According to PET-OMat-S (machine-learned potential), Ca₂ZrPbO₆ (space group P4/mmm) has a cell volume per atom of 14.7 Å³ per atom.
At the DFT-PBE level, ordered Si₀.₁Ge₀.₉ (space group Imm2) shows a cell volume per atom of 23.4 Å³ per atom.
At the DFT-PBEsol level, calcium iodide (space group Pnnm) shows a cell volume per atom of 39.8 Å³ per atom.
At the DFT-PBE level, TiMo₂Co₂Si₃ (space group Cmcm) shows a cell volume per atom of 13.3 Å³ per atom.
At the DFT-PBEsol level, NaCuI₂O₆ (space group Pc) shows a cell volume per atom of 16.1 Å³ per atom.
According to DFT-r2SCAN, Sn4GeS3Te2 (space group R3m) has a cell volume per atom of 27.1 Å³ per atom.
In experiments on LaAlO3 (Pm-3m), the volume is 11.08 Å³/atom (diffraction). At the PET-MAD-S 1.6+D3(BJ) (machine-learned potential) level, LaAlO3 (space group I4/mcm) shows a cell volume per atom of 10.7 Å³ per atom.
According to DFT-PBEsol, InBP₂ (space group P-4m2) (+4.5% biaxial strain in the (001) plane) has a cell volume per atom of 18.5 Å³ per atom.